Calculated properties

compound & symmetry & case & method & remark & average volume per atom [Å3/atom] & lab value \\
\hline
V6TaMn & Cmmm & - & r2SCAN & - & 13.5 & - \\
GeF4 & I-43m & at 1 GPa & r²SCAN+D3(BJ) & doubtful: two programs disagree under rev-vdW-DF2 & 13.8 & GeF4 (I-43m) at ambient pressure: volume 16.50 Å³/atom (diffraction) \\
IrSiTi & Pnma & - & PET-OMAD-S (machine-learned potential) & - & 14.3 & - \\
TaW$_{5}$ & P4/mmm & - & r2SCAN & - & 16.3 & - \\
Föppl-structure lithium peroxide & - & -1.5% biaxial strain in the (10-10) plane & PBEsol & - & 7.8 & unstrained LiO (P63/mmc): volume 8.37 Å³/atom (diffraction) \\
CoPt7 & I4/mmm & +1.6% biaxial strain in the (001) plane & EAM (force field) & - & 14.6 & - \\
Nb$_{3}$P$_{4}$ & Immm & - & vdW-DF & - & 16.6 & - \\
tetragonal YC2 & I4/mmm & +2% uniaxial strain along [110] & r2SCAN & - & 14.1 & unstrained YC2 (I4/mmm): volume 13.95 Å³/atom (diffraction) \\
cubic potassium hexabromostannate & - & - & PBEsol & - & 32.4 & - \\
Ba4Co & Pm-3m & - & HISS & - & 48.3 & - \\
Cd$_{2}$HgMgS$_{4}$ & I$\bar{4}$2m & +1.6% uniaxial strain along [100] & r2SCAN & - & 24.9 & - \\
AsB$_{2}$InNP & Pm & - & r2SCAN & - & 13.8 & - \\
AsMnMo & P4/nmm & -1.5% uniaxial strain along [100] & PBEsol & - & 15.0 & - \\
wurtz-stannite copper zinc silicon sulfide & - & +1.5% uniaxial strain along [010] & PBEsol & - & 17.8 & unstrained Cu2ZnSiS4 (Pmn21): volume 18.26 Å³/atom (296 K, diffraction) \\
Ga3Al2As5 & I-4m2 & +2% biaxial strain in the (001) plane & PET-MAD-S 1.6 (machine-learned potential) & - & 23.3 & - \\
Al$_{5}$PSb$_{4}$ & R3m & +1.5% biaxial strain in the (0001) plane & HSE06 & - & 28.1 & - \\
Au$_{2}$CuNiSn$_{4}$ & C2/m & - & HISS & - & 19.8 & - \\
Lu4FeZn3 & P4/mmm & - & MS1 & - & 19.7 & - \\
LaInBi2 & P6/mmm & - & PBEsol & - & 31.2 & - \\
FeIrLaSn$_{2}$ & I$\bar{4}$m2 & - & PBEsol & not the ground state & 21.4 & - \\
As$_{2}$Cu$_{4}$Sc & P4$_{2}$/mnm & - & r2SCAN & - & 14.5 & - \\
Au$_{3}$Mg & I4/mmm & - & PET-MAD-S 1.6 (machine-learned potential) & - & 17.6 & Au3Mg (Cmcm): volume 16.92 Å³/atom (diffraction) \\
Li3AsSe4 & P-43m & - & MACE-MPA-0 (machine-learned potential) & - & 25.3 & - \\
ZrAu4 & I4/m & - & HSE06 & - & 18.0 & - \\
YTaN2O & P4mm & at 10 GPa & PET-MAD-S 1.6+D3(BJ) (machine-learned potential) & - & 12.5 & - \\
B6P5As & Cm & - & r2SCAN & - & 12.0 & - \\
HfTi3O8 & Cm & +1% biaxial strain in the (100) plane & PET-OMat-S+D3(BJ) (machine-learned potential) & - & 12.2 & - \\
SiV$_{2}$ & I4/mcm & - & r2SCAN & - & 13.1 & - \\
B1 calcium oxide & - & +1.2% uniaxial strain along [110] & rigid-ion Morse (force field) & - & 13.7 & unstrained CaO (Fm-3m): volume 13.92 Å³/atom (300 K, diffraction) \\
Mo3MnSn2C2 & P3m1 & - & r2SCAN & - & 14.7 & - \\
LuGaCl6 & C2 & - & HSE06+D3 & - & 27.0 & - \\
Nb15Al & Pm-3m & - & PBEsol & - & 17.4 & - \\